Within SCAN, Ga3BP4 (P-43m, cubic) (remark: doubtful: it includes the strain energy of another functional's geometry) is found to have a formation energy of -0.33 eV/atom.
Within DFT-r2SCAN, BPSe4 (I-4, tetragonal) (remark: doubtful: it includes the strain energy of another functional's geometry) is found to have a formation energy of -0.13 eV/atom.
Within DFT (LDA), Ni3PtAl4 (Im-3m, cubic) is found to have a formation energy of -0.74 eV/atom.
NbAgCuAl (P4mm, tetragonal) was studied in DFT-r2SCAN, where its formation energy equals -0.12 eV/atom.
Within DFT-PBEsol, LiBSnO4 (I-4, tetragonal) is found to have a formation energy of -2.07 eV/atom.
ScInN2 (P4/mmm) was studied in WC (remark: doubtful: it includes the strain energy of another functional's geometry), where its formation energy equals -0.88 eV/atom.
Experimentally, SrSi2 (I41/amd) has a formation enthalpy of -120.9 kJ/mol (298 K, Knudsen effusion mass spectrometry and weight loss). Within DFT-r2SCAN, SrSi2 (P-3m1, trigonal) is found to have a formation energy of -0.42 eV/atom.
Within DFT (LDA), NaTlSe2 (R-3m, rhombohedral) is found to have a formation energy of -0.52 eV/atom.
SrLa3Bi2 (Immm, orthorhombic) was studied in SevenNet-0 (machine-learned potential), where its formation energy equals -0.69 eV/atom.
When LaSi2 (I41/amd) is measured, the formation enthalpy is -44.4 kcal/mol, or -0.642 eV/atom (298 K). Within DFT-PBEsol, alpha-ThSi2-type LaSi2 is found to have a formation energy of -0.73 eV/atom.
BAl2P2As (I-4m2, tetragonal) was studied in DFT (LDA), where its formation energy equals -0.25 eV/atom.
Within MACE-MPA-0 (machine-learned potential), Cu2ScGaO4 (R-3m, rhombohedral) (superlattice with 1/1 periodicity) is found to have a formation energy of -1.97 eV/atom.
InGa2AlP4 (P-42m, tetragonal) was studied in DFT (LDA), where its formation energy equals -0.41 eV/atom.
TiRu2Ga (P4/mmm, tetragonal) was studied in PET-OMat-S (machine-learned potential), where its formation energy equals -0.58 eV/atom.
Within DFT-r2SCAN, TiMoSiC (P63mc, hexagonal) is found to have a formation energy of -0.59 eV/atom.
RuCuTi2 (P4/mmm, tetragonal) was studied in PET-OMAD-S (machine-learned potential), where its formation energy equals -0.37 eV/atom.
TiMoN (I41md, tetragonal) was studied in DFT-r2SCAN, where its formation energy equals -0.91 eV/atom.
Within DFT (LDA), ordered GaP0.75As0.25 (R3m, rhombohedral) is found to have a formation energy of -0.38 eV/atom.
Sc2InGaN4 (Cmmm, orthorhombic) was studied in PET-OMat-S (machine-learned potential), where its formation energy equals -0.86 eV/atom.
MgGeSe3 (R-3, rhombohedral) was studied in DFT (LDA), where its formation energy equals -0.53 eV/atom.
Cd2ZnSeTe2 (I-4m2) was studied in DFT-PBE, where its formation energy equals -0.51 eV/atom.
Experimentally, GaN (P63mc) has a formation enthalpy of -37.7 kcal/mol (N2 equilibrium pressure). wurtzite GaN (P63mc, hexagonal) was studied in DFT-PBEsol, where its formation energy equals -0.61 eV/atom.
Experimentally, LaPb3 (Pm-3m) has a formation enthalpy of -229 kJ/mol (give or take 0.022, at 300 K, by direct isoperibol calorimetry). Within DFT (LDA), LaPb3 (Pm-3m, cubic) is found to have a formation energy of -0.53 eV/atom.
NaAlGe (P4/nmm, tetragonal) was studied in DFT-PBE, where its formation energy equals -0.19 eV/atom.
Ba4Te3S (Pm-3m) was studied in revPBE, where its formation energy equals -1.97 eV/atom.
Within SCAN, SnSi3 (R3m) is found to have a formation energy of 0.17 eV/atom.
Ga2BP3 (P3m1, trigonal) was studied in DFT-PBE, where its formation energy equals -0.17 eV/atom.
Cu3Au-type ZnPt3 was studied in optB88-vdW, where its formation energy equals -0.31 eV/atom.
TiNbMoRh (F-43m, cubic) was studied in DFT-PBEsol, where its formation energy equals -0.41 eV/atom.
Mg3PbSe4 (Pm-3m, cubic) was studied in DFT-PBEsol, where its formation energy equals -0.97 eV/atom.
Within DFT-PBE, ordered Sr0.75Ca0.25S (Pm-3m, cubic) is found to have a formation energy of -2.14 eV/atom.
Ti2CuAl (P4/mmm, tetragonal) was studied in DFT-PBEsol, where its formation energy equals -0.25 eV/atom.